Computed values

Within SCAN, alpha-PbO2-type germanium(IV) oxide (remark: doubtful: it includes the strain energy of another functional's geometry) is found to have an E_f of -1.8 eV per atom. When GeO2 (P3121) is measured, the formation enthalpy is -550 kJ/mol, or -1.9 eV/atom (298 K, thermochemical tables).
Al2FeMn (Fm-3m, cubic) was studied in MACE-MPA-0 (machine-learned potential), where its E_f equals -0.3 eV per atom.
Within PBEsol, As4Co3P4Rh (P1, triclinic) is found to have an E_f of -0.6 eV per atom.
HfP3Rh6Si (P-6, hexagonal) was studied in LDA (remark: doubtful: it includes the strain energy of another functional's geometry), where its E_f equals -0.9 eV per atom.
Within mBEEF, Li7Na (Im-3m, cubic) is found to have an E_f of 0.0 eV per atom.
Al2BaS2Se2 (Cccm, orthorhombic) was studied in HSE06, where its E_f equals -1.6 eV per atom.
Cu2S3SiTeZn (Cm, monoclinic) was studied in PET-OMAD-S+D3(BJ) (machine-learned potential), where its E_f equals -0.5 eV per atom.
Within r2SCAN, Bi2Br5I (P1, triclinic) (remark: doubtful: it includes the strain energy of another functional's geometry) is found to have an E_f of -0.9 eV per atom.